Calculated properties

Q: What does PET-MAD-S 1.6 (machine-learned potential) give for Cd3ZnS3Se in Pm (+1.5% uniaxial strain along [010])?
A: The mean atomic volume is 24.7 Å³/atom.

Q: What does r²SCAN give for Ni2TiO4 in Fd-3m?
A: The direction-averaged hole mass m_h (harmonic mean) is 1.587 mₑ and the largest on-site spin moment is 1.628 Bohr magnetons.

Task: estimate the MACE-MPA-0 (machine-learned potential) result for NbAl in P4/mmm.
Answer: bulk modulus B_0 191 GPa

Q: What does PBE+D3(BJ) give for Sb2Se2Te in R-3m (+2% biaxial strain in the (0001) plane, other dimensions held)?
A: The mean nearest-neighbour (NN) spacing is 2.904 Å, the shortest Te–X distance (X in the first shell) is 3.160 Å and the maximum distance from Te to its first-shell neighbors is 3.160 Å.

Task: estimate the rSCAN result for SnO in Pmn21 (-2% uniaxial strain along [001]).
Answer: direction-averaged hole mass m_h (harmonic mean) 0.866 mₑ

Q: What does PBEsol give for Fe2CoPt2Ir3 in Pmm2?
A: The magnetization M is 0.92 μ_B/atom.

Q: What does PBE+D3(BJ) give for Hg2Sb2Te5 in P-3m1 (+2% biaxial strain in the (0001) plane) (remark: doubtful)?
A: The N(E) within ~0.2 eV of E_F is 0.235 states/eV per atom and the strain energy is 3.951 meV atom⁻¹.

Task: estimate the PBE+D3(BJ) result for MoVS3Se in P3m1 (+0.75% uniaxial strain along [1-100]).
Answer: mean atomic volume 17.6 Å³/atom

Q: What does rev-vdW-DF2 give for PtPdTe4 in P2/m?
A: The N(E) within ~0.2 eV of E_F is 0.462 states/eV per atom.

Measurements on unstrained ZnSiAs2 (I-42d) find a band gap of 1.7 eV.
Q: What does HSE06@PBE give for chalcopyrite ZnSiAs2 (-1% biaxial strain in the (100) plane)?
A: The theoretical band gap is 1.66 eV.

Task: estimate the MACE-MPA-0+D3(BJ) (machine-learned potential) result for Ga6NAs5 in P3m1.
Answer: elastic stiffness coefficient c44 27.48 GPa, ν (Hill average) 0.334, empirical Vickers hardness estimate 4.264 GPa, v_L (polycrystal) 4.616 km/s, polycrystalline transverse sound velocity 2.302 km/s and θ_D from the mean sound velocity 278.9 K

Task: estimate the PBEsol result for vacancy-ordered double perovskite Cs2SnCl6 in Fm-3m (-2% biaxial strain in the (001) plane).
Answer: crystallographic density D_x 3.663 g/cc, mean nearest-neighbour (NN) spacing 2.702 Å, shortest Sn–X distance (X in the first shell) 2.445 Å, maximum distance from Sn to its first-shell neighbors 2.459 Å and strain along the (001) plane normal 1.917 %

Q: What does PBEsol give for WMoN2 in Pmm2 (+4.5% biaxial strain in the (010) plane) (remark: doubtful: it includes the strain energy of another functional's geometry)?
A: The strain energy is 111.5 meV atom⁻¹.

Q: What does revTPSS give for an atomically thin sheet of Hf2Se3S (+0.8% uniaxial strain along a shortest lattice vector)?
A: The IP is 5.69 eV.

Task: estimate the PBEsol result for BaSrZr2O6 in Pmm2 (remark: doubtful).
Answer: direction-averaged hole mass m_h (harmonic mean) 1.275 mₑ

Q: What does PBE give for LiFeAs in P4/nmm (on the lattice of MnFeAs)?
A: The N(E) within ~0.4 eV of E_F is 0.606 states/eV per atom and the largest on-site spin moment is 0.412 Bohr magnetons.

Q: What does LDA give for SnNbS4 in P3m1 (on the lattice of SnPtS4)?
A: The N(E) within ~0.2 eV of E_F is 0.452 states/eV per atom.

Task: estimate the LDA result for SiGe7 in Amm2.
Answer: mean atomic volume 22.3 Å³/atom

Q: What does HSE06@PBE give for tetragonal double perovskite Sr2GaSbO6?
A: The theoretical minimum direct band gap is 2.665 eV.

Measurements on Sn (Fd-3m) find a volume of 34.19 Å³/atom (diffraction).
Task: estimate the r²SCAN result for alpha-Sn in Fd-3m.
Answer: mean atomic volume 35.2 Å³/atom

In experiments on KNO2 (R-3m), the refractive index is 1.4 (at 589 nm, along c).
Task: estimate the PBE result for KNO2 in Cm.
Answer: mean high-frequency relative permittivity 2.084 and long-wavelength index of refraction (isotropic average) 1.444

Task: estimate the PBEsol result for cubic perovskite CsCaF3.
Answer: ν (Hill average) 0.269, v_L (polycrystal) 4.713 km/s, polycrystalline transverse sound velocity 2.649 km/s and θ_D from the mean sound velocity 333.7 K

Q: What does PBEsol give for Rb4HCl3 in P4/mmm (-1.5% biaxial strain in the (100) plane, other dimensions held)?
A: The lowest optical-branch frequency at the BZ center (negative for an imaginary mode) is 26.59 cm^-1, the mean high-frequency relative permittivity is 2.535 and the long-wavelength index of refraction (isotropic average) is 1.592.

Task: estimate the PET-OMat-S (machine-learned potential) result for MgCd in Fd-3m.
Answer: lowest optical-branch frequency at the BZ center (negative for an imaginary mode) 85.02 cm^-1